Computed values

## NbWMo$_2$O$_8$ in P1, #1
PBE+D3(BJ) results
calculated band gap: 0.00 eV

## HfTi2N3 in P-3m1, (10-10) surface, 5.3 Å film
PBEsol results
calculated band gap: 0.00 eV

## CaCd$_2$As$_2$ in P-3m1, #164, (11-20) surface, slab thickness = 6.6 Å
WC results
calculated band gap: 0.31 eV

## InGaSe$_2$ in R3m, #160, 2D slab, 2L
HSE06 results
calculated band gap: 1.82 eV

## SbAs in R3m, (11-20) surface, 14.2 Å film
LDA results
remark: doubtful: the gap is so narrow that the bands may be crossed or inverted
calculated band gap: 0.06 eV
observed: bulk SbAs (R3m): band gap = 0 eV (metallic, no gap)

## wurtzite AlN in P63mc
HSE03 results
calculated band gap: 5.16 eV
observed: band gap = 6.2 eV (adamantine, 300 K)

## wurtzite AgBr, (11-20) surface, slab thickness = 13.1 Å
PBE0+D3(BJ) results
calculated band gap: 3.45 eV
observed: bulk AgBr (Fm-3m): band gap = 2.68 eV (0 K, indirect)

## SnGe$_2$SeTe$_2$ in Cm, #8, (010) surface, slab thickness = 6.3 Å
HSE06@PBE results
calculated band gap: 0.74 eV